CaCd2P2 (P-3m1): calculated and measured properties

### Lattice constant a
| source | value | notes |
|---|---|---|
| r2SCAN meta-GGA | 4.291 Å | calculated |
| DFT (PBE) | 4.316 Å | calculated |
| DFT (PBEsol) | 4.252 Å | calculated |
| experiment | 4.277 Å | diffraction |

### Lattice constant c
| source | value | notes |
|---|---|---|
| DFT (PBE) | 7.062 Å | calculated |
| r2SCAN meta-GGA | 7.047 Å | calculated |
| DFT (PBEsol) | 6.93 Å | calculated |
| experiment | 7.031 Å | diffraction |

### Band gap
| source | value | notes |
|---|---|---|
| GW (G0W0@PBE) | 1.44 eV | calculated |
| DFT-LDA | 0.81 eV | calculated |
| BEEF-vdW | 0.90 eV | calculated |
| DD-r2SCANH with spin-orbit coupling | 1.78 eV | calculated |
| PBEsol0 | 2.26 eV | calculated |
| evGW0 | 1.70 eV | calculated |
| DFT (PBE) | 0.82 eV | calculated |
| PW91 | 0.94 eV | calculated |
| r2SCAN+D3(BJ) | 1.38 eV | calculated |
| r2SCAN meta-GGA | 1.34 eV | calculated |
| DFT (PBEsol) | 0.89 eV | calculated |
| rSCAN | 1.27 eV | calculated |
| LAK | 1.82 eV | calculated |
| PBE+D3(BJ) | 0.92 eV | calculated |
| experiment | 1.58 eV | powder, photoluminescence |